Simulation summary

Calculations on Fe7Al2 (P-3m1) with DFT (r2SCAN) yield a softest optical mode frequency at q = 0 (negative if unstable) of 119.9 1/cm.
With PET-OMAD-S (machine-learned potential), we obtain for Pb3ZnSTe3 (R3m) (in the Hg3ZnSTe3 lattice) a softest optical mode frequency at q = 0 (negative if unstable) of -45.87 1/cm.
With DFT (r2SCAN), we obtain for YPd2Sn (Fm-3m) (at 7.5 GPa) a softest optical mode frequency at q = 0 (negative if unstable) of 80.00 1/cm, an electron-phonon interaction constant lambda of 1.103 and an electronic mean free path ℓ at room temperature of 3.015 nm. In the lab, YPd2Sn (Fm-3m) at ambient pressure shows an electron–phonon coupling constant of 0.7 (polycrystal, by McMillan's formula, inverted McMillan formula from Tc and the Debye temperature).
Calculations on InAlPAs (R3m) with DFT (r2SCAN) yield a softest optical mode frequency at q = 0 (negative if unstable) of 65.07 1/cm, an average κL at room temperature of 37.87 W/(m K), a lattice thermal conductivity perpendicular to the c axis at room temperature of 40.19 W/(m K), a κph ∥ c at room temperature of 33.23 W/(m K) and an orientation-averaged phonon thermal conductivity at room temperature for isotopically pure material of 37.96 W/(m K).
With DFT-PBEsol, we obtain for Al5PAs4 (I-4m2) a softest optical mode frequency at q = 0 (negative if unstable) of 72.11 1/cm, a one-third of the trace of the high-frequency dielectric tensor of 9.253, an average κL at room temperature of 42.12 W/(m K), a lattice thermal conductivity perpendicular to the c axis at room temperature of 47.73 W/(m K), an orientation-averaged phonon thermal conductivity at room temperature for isotopically pure material of 42.12 W/(m K) and a directionally averaged long-wavelength refractive index of 3.042.
Calculations on CaMg3H4As4 (P2) with vdW-DF-cx yield a softest optical mode frequency at q = 0 (negative if unstable) of 65.30 1/cm.
Calculations on half-Heusler LiCaP (F-43m) with DFT (LDA) yield a softest optical mode frequency at q = 0 (negative if unstable) of 282.5 1/cm.
With HSE12s, we obtain for ScAg2GaS4 (I-4) a softest optical mode frequency at q = 0 (negative if unstable) of 40.89 1/cm.
With r2SCAN+D3(BJ), we obtain for In2Ga2SSe3 (Pm) ((001) in-plane biaxial strain of -3%) a softest optical mode frequency at q = 0 (negative if unstable) of 48.58 1/cm.
With DFT-PBEsol, we obtain for tantalum carbide (P-62m) (in the TaN lattice) a softest optical mode frequency at q = 0 (negative if unstable) of 83.45 1/cm.
With rVV10, we obtain for PtTa2S3Se3 (P3m1) a softest optical mode frequency at q = 0 (negative if unstable) of 19.29 1/cm.
Calculations on Sc3InN4 (Pm-3m) (at 1.5 GPa) with DFT (r2SCAN) yield a softest optical mode frequency at q = 0 (negative if unstable) of 166.3 1/cm, an average κL at room temperature of 21.77 W/(m K) and an orientation-averaged phonon thermal conductivity at room temperature for isotopically pure material of 21.80 W/(m K).
With DFT-PBEsol, we obtain for CuAsTe (Pmn2_1) a softest optical mode frequency at q = 0 (negative if unstable) of 55.01 1/cm, an electron-phonon interaction constant lambda of 0.426 and an electronic mean free path ℓ at room temperature of 7.034 nm.
Calculations on W2CuGa (Pmmm) with DFT (r2SCAN) yield a softest optical mode frequency at q = 0 (negative if unstable) of -51.44 1/cm.
Calculations on chalcopyrite cadmium germanium arsenide ([001], [110] shear strain component = +1.2%) with PET-OMAD-S (machine-learned potential) yield a softest optical mode frequency at q = 0 (negative if unstable) of 38.57 1/cm.
Calculations on Y4CS2 (Cmmm) with SevenNet-l3i5 (machine-learned potential) yield a softest optical mode frequency at q = 0 (negative if unstable) of 94.62 1/cm.
With PET-OMat-S (machine-learned potential), we obtain for Y4Pd3PtBi4 (P-43m) a softest optical mode frequency at q = 0 (negative if unstable) of 74.15 1/cm.
With hybrid DFT (HSE06), we obtain for MgAlGaSnAs4 (I-4) (at 2 GPa) a softest optical mode frequency at q = 0 (negative if unstable) of 72.82 1/cm.
With DFT-PBEsol, we obtain for niobium digermanide (I4/mmm) a softest optical mode frequency at q = 0 (negative if unstable) of 163.4 1/cm, a phonon-limited basal-plane resistivity at room temperature of 10.37 micro-ohm cm, a phonon-limited electrical resistivity ρc at room temperature of 14.49 micro-ohm cm, an electron-phonon interaction constant lambda of 0.264 and an electronic mean free path ℓ at room temperature of 12.62 nm. When NbGe2 (P6222) is measured, the resistivity is 54 μΩ cm (in the basal plane, 300 K, PPMS resistivity), the resistivity is 29 μΩ cm (along c, 300 K, PPMS resistivity) and the electron–phonon coupling constant is 0.51 (by McMillan's formula from the critical temperature, from the heat capacity, on a single crystal).
With DFT (r2SCAN), we obtain for TiPdSn (F-43m) (in the HfPdSn lattice) a softest optical mode frequency at q = 0 (negative if unstable) of 167.0 1/cm.
With DFT (r2SCAN), we obtain for LiAgGa2Se4 (I-42m) a softest optical mode frequency at q = 0 (negative if unstable) of 49.44 1/cm.
Calculations on Sb2GaP3 (R3) with DFT-PBEsol yield a softest optical mode frequency at q = 0 (negative if unstable) of -66.01 1/cm.
With SevenNet-0 (machine-learned potential), we obtain for CdIn4P4Se (R3m) ([1-100], [11-20] shear strain component = +3.6%) a softest optical mode frequency at q = 0 (negative if unstable) of 29.49 1/cm.
With PET-OMAD-S (machine-learned potential), we obtain for Al3NPAs (P3m1) (under uniaxial strain of +2% in the [1-100] direction, other dimensions fixed) a softest optical mode frequency at q = 0 (negative if unstable) of 48.81 1/cm.